DFT results

1. CoLaSi in P4/nmm: r2SCAN+rVV10 volume per atom 19.7 A^3/atom
2. Cr₄MoNb in F4̄3m: DFT-r2SCAN nearest-neighbour Cr–Cr distance 2.42 Å, minimum Mo–Cr interatomic distance 2.84 Å, minimum Nb–Cr interatomic distance 2.84 Å
3. CaIn2SnBr6 in R3: r2SCAN+rVV10 m_e* 1.30 m₀
4. Mo₃K₂As₄O₂₀ in C2/c: DFT-r2SCAN hole effective mass at 6° from the c axis 12 m₀, hole effective mass at 6° from the normal to the bc plane 41 m₀
5. Ni₃La₂Si₆ in Cmmm: DFT-r2SCAN enthalpy of formation -0.71 eV atom⁻¹
6. AuSnAs2 in C2/m: DFT-r2SCAN average Bader charge of Au -0.56 e, average Bader charge of Sn 0.71 e, average Bader charge of As -0.08 e
7. In₃AuBa₄ in P4/mmm: DFT-r2SCAN In spin moment magnitude (with SOC) 0.27 Bohr magnetons
8. Ta₂Y₂GeSi in P4mm: DFT-r2SCAN unscreened Drude ħω_p 3.48 eV, unscreened plasma energy (minimum over polarisation directions) 2.02 eV, first (lowest) plasmon energy 16.75 eV, solar absorptance of an opaque sample 51 %, visible light transmission (VLT) through a 10 nm film 26 %, energy width ΔE of the hyperbolic window 0.00 eV
9. Co₂MgLa₈ in C2/m: DFT-r2SCAN average QTAIM atomic volume of La 34.6 Å³, average QTAIM atomic volume of Mg 18.9 Å³, average QTAIM atomic volume of Co 27.1 Å³
10. In₂Pd₃S₂ in R3̄m: DFT-r2SCAN (remark: metallic, and in good metals electrons carry most of the heat) carrier thermal conductivity at 300 K according to the Wiedemann–Franz law 12 W/mK, bulk-to-shear modulus ratio 3.00, longitudinal elastic wave velocity (v_l) 3.84 km/s, transverse speed of sound 1.84 km/s, average sound velocity 2.07 km/s, Debye temperature θ_D 232 K, minimum phonon thermal conductivity 0.59 W/mK
11. EuPd2Al3 in P6/mmm: DFT-r2SCAN total magnetic moment per atom 1.19 μB per atom
12. SiO2 in P21/c: DFT-r2SCAN bulk-to-shear modulus ratio 0.61, longitudinal elastic wave velocity (v_l) 4.26 km/s, transverse speed of sound 3.06 km/s, average sound velocity 3.31 km/s, Debye temperature θ_D 406 K, minimum phonon thermal conductivity 0.98 W/mK [experiment: SiO2 (C2/c): mean speed of sound = 5.042 km/s (measured elastic constants); SiO2 (alpha-quartz, P3121): Debye temperature = 572 K (single crystal, 298 K, from elastic constants); SiO2 (amorphous): longitudinal speed of sound = 5970 m/s, or 5.97 km/s (fused silica), transverse speed of sound = 3764 m/s (293 K, fused silica)]